[DFT (r2SCAN)] trigonal C₂S₂Sc₃Zr in P3m1: principal component of the electric field gradient at the zirconium site = 0.21 ×10²¹ V/m², (V_xx − V_yy)/V_zz at the Zr site = 0.00, magnitude of the Zr quadrupole coupling constant = 0.904 MHz, highest-frequency Zr NQR line = 0.271 MHz
[r2SCAN+rVV10] monoclinic sodium bismuth uranium telluride Na₃Bi₂UTe₆ in C2/m: 6s orbital population per Bi atom (occupied states) = 2.0, barycentre of the filled part of the Bi 6s band referenced to the valence band edge E_v = -11.50 eV, 6p orbital population per Bi atom (occupied states) = 2.5, 6d orbital population per U atom (occupied states) = 2.0, 5f orbital population per U atom (occupied states) = 3.2, barycentre of the filled part of the U 5f band referenced to the valence band edge E_v = -0.15 eV
[DFT (r2SCAN)] rhombohedral W-Fe-Al compound W₂Fe₃Al₂ in R3m, 57Fe Mössbauer spectrum: average isomer shift relative to α-Fe = -0.18 mm/s
[DFT (r2SCAN)] BaGeOF4 in Pbcm: second-order elastic constant C11 = 79.6 GPa, second-order elastic constant C12 = 50.6 GPa, second-order elastic constant C13 = 47.8 GPa, second-order elastic constant C22 = 147 GPa, second-order elastic constant C23 = 35.0 GPa, second-order elastic constant C33 = 158 GPa
[DFT (r2SCAN)] KCuPO4 in P21: volume per atom = 14 Å3/atom [experiment: volume = 14.19 Å³/atom (diffraction)]
[r2SCAN+U shifted to the HSE06 gap] monoclinic F₃SV in P2₁/c: calculated energy difference ΔE (absorption onset minus band gap) = 0.00 eV, photon energy at which the direct absorption coefficient reaches 10 μm⁻¹ = 2.13 eV, optical absorption coefficient for vertical transitions at a wavelength of 589 nm = 4.3 per μm, limiting efficiency of a 0.5-micrometre-thick solar cell based on the direct absorption spectrum = 17.6 %
[r2SCAN+U] rhombohedral B₇ClCo₃O₁₃ boracite: 3d orbital population per Co atom (occupied states) = 7.2, barycentre of the filled part of the Co 3d band referenced to the valence band edge E_v = -2.47 eV, 2p orbital population per B atom (occupied states) = 1.1, barycentre of the filled part of the B 2p band referenced to the valence band edge E_v = -5.94 eV, 2p orbital population per O atom (occupied states) = 5.0, barycentre of the filled part of the O 2p band referenced to the valence band edge E_v = -3.78 eV
[DFT (r2SCAN)] BiTi8O7 in Cmmm: magnetization = 0.053 T, P(E_F) = 26 %
[DFT (r2SCAN)] tetragonal Y-Sc-Pd-Ag compound YScPdAg in P4mm: second-order elastic constant C11 = 119 GPa, second-order elastic constant C12 = 77.5 GPa, second-order elastic constant C13 = 77.5 GPa, second-order elastic constant C33 = 120 GPa, second-order elastic constant C44 = 30.8 GPa, second-order elastic constant C66 = 36.0 GPa
[DFT (r2SCAN)] monoclinic Y-Rh-Zn compound YRhZn₃ in P2₁/m: second-order elastic constant C46 = 16.6 GPa
[DFT (r2SCAN)] hexagonal Sc-Cu-Sn compound Sc₆CuSn₂ in P-62m: net magnetic moment μ = 0.5 μ_B/atom
[DFT (r2SCAN)] tetragonal strontium nitride SrN₂ in P4₂/mnm: Bader partial charge averaged over Sr sites = 1.54 e, Bader partial charge averaged over N sites = -0.77 e
[DFT (r2SCAN)] tetragonal Ir-Nb-Ga compound Ir₂NbGa in P4/mmm: heat of formation = -0.6 eV/atom
[r2SCAN+U shifted to the HSE06 gap] rhombohedral nickel manganese oxide NiMn₁₅O₃₂ in R-3m: long-wavelength refractive index = 2.45, high-frequency dielectric constant ε_∞ = 6.02, refractive index n (λ = 589 nm) = 2.61, optical birefringence (λ → ∞) = 0.020, 589 nm birefringence = 0.035, V-number = 12
[DFT (r2SCAN)] rhombohedral Pt-Cu compound Pt₃Cu₄ in R3: interband ε_2 averaged over 800–2500 nm = 54
[DFT (r2SCAN)] Ta6VRu5 in Cmmm: 5d-projected local density of states at the Fermi level per eV per tantalum atom = 0.61, 3d-projected local density of states at the Fermi level per eV per vanadium atom = 0.27, 4d-projected local density of states at the Fermi level per eV per ruthenium atom = 0.69
[r2SCAN+rVV10] orthorhombic Ga₃ITe₃ in Pnma: shear modulus of elasticity = 11.6 GPa, elastic modulus = 28.8 GPa, lateral contraction ratio ν = 0.24, density ρ = 5.31 g/cc, bulk modulus B = 17.0 GPa, A_U = 1.1
[DFT (r2SCAN)] NbRu2Ir in P4/mmm: imaginary part of the dielectric constant due to interband transitions at 0.5 eV = 69, imaginary part of the dielectric constant due to interband transitions at 0.75 eV = 51, imaginary part of the dielectric constant due to interband transitions at 1 eV = 42, imaginary part of the dielectric constant due to interband transitions at 1.25 eV = 32, imaginary part of the dielectric constant due to interband transitions at 1.5 eV = 26, imaginary part of the dielectric constant due to interband transitions at 2 eV = 32
[DFT (r2SCAN)] monoclinic AsSc₄Se₂Te in P2/m: calculated energy gap including spin-orbit interaction = 0.00 eV
[hybrid DFT (HSE06)] triclinic C₁₂H₂₈N₆NiS₂ in P-1: calculated bandgap energy = 4.6 eV
[DFT (r2SCAN)] monoclinic Ni-Cu-Ga compound NiCuGa in Cm: free-carrier plasma energy without interband screening = 6.60 eV, unscreened plasma energy (minimum over polarisation directions) = 5.93 eV, position of the lowest plasmon resonance = 15.13 eV, localised surface plasmon Q factor (−ε_1/ε_2) for 633 nm light = 0.45, absorptance averaged over the solar spectrum in the opaque limit = 35 %, visible light transmittance of a 10 nm film = 39 %
[r2SCAN+U] La4Co3FeO12 in P-1: 5d orbital population per La atom (occupied states) = 1.1, barycentre of the filled part of the La 5d band referenced to the valence band edge E_v = -3.02 eV, 4f orbital population per La atom (occupied states) = 0.2, barycentre of the filled part of the La 4f band referenced to the valence band edge E_v = -2.12 eV, 3d orbital population per Co atom (occupied states) = 7.0, barycentre of the filled part of the Co 3d band referenced to the valence band edge E_v = -3.17 eV
[DFT (r2SCAN)] orthorhombic Ti-V-Ga compound TiV₆Ga in Amm2: smallest vanadium–vanadium separation d_min = 2.53 Å, shortest Ti–V distance = 2.60 Å, shortest V–Ga distance = 2.64 Å
[DFT (r2SCAN)] SrPdIn2Si in I4mm: 4d orbital population per Pd atom (occupied states) = 9.4, normalized first moment of the occupied Pd 4d projected density of states about E_F = -3.28 eV, 5s orbital population per In atom (occupied states) = 1.2, normalized first moment of the occupied In 5s projected density of states about E_F = -5.67 eV, 5p orbital population per In atom (occupied states) = 2.1, normalized first moment of the occupied In 5p projected density of states about E_F = -3.33 eV
[DFT (r2SCAN)] rhombohedral Ti-Rh-Ir compound Ti₄RhIr₂ in R-3m: ε′(633 nm) = 5.2, Im(ε) at 633 nm = 21
[hybrid DFT (HSE06)] maricite NaMnPO4 in Pnma: calculated bandgap energy = 5.0 eV [experiment: band gap = 5.18 eV (powder, UV-vis absorption)]
[DFT (r2SCAN)] trigonal Ta-W compound Ta₂W in P-3m1: ε′(633 nm) = 0.85, Im(ε) at 633 nm = 18
[DFT (r2SCAN)] tetragonal strontium platinum gallium phosphide Sr₂Pt₄Ga₃P in P-4m2: DOS(E_F) (with SOC) = 0.42 per eV per atom
[r2SCAN shifted to the HSE06 gap] trigonal Rb₃Cm(PO₄)₂ in P-3m1: long-wavelength refractive index = 1.61, high-frequency dielectric constant ε_∞ = 2.60, refractive index n (λ = 589 nm) = 1.63, optical birefringence (λ → ∞) = 0.005, 589 nm birefringence = 0.006, V-number = 72
[r2SCAN+U] LiMn3Ti2O10 in P1: volume per atom = 11 Å3/atom
[r2SCAN+rVV10] monoclinic lanthanum bismuth arsenide La₈Bi₃As₃ in C2: heat of formation = -1.3 eV/atom
[DFT (r2SCAN)] Rh4ZnGe2 in P4/mmm: average volume of rhodium atoms by Bader partitioning = 16.5 Å³, average volume of zinc atoms by Bader partitioning = 9.5 Å³, average volume of germanium atoms by Bader partitioning = 12.2 Å³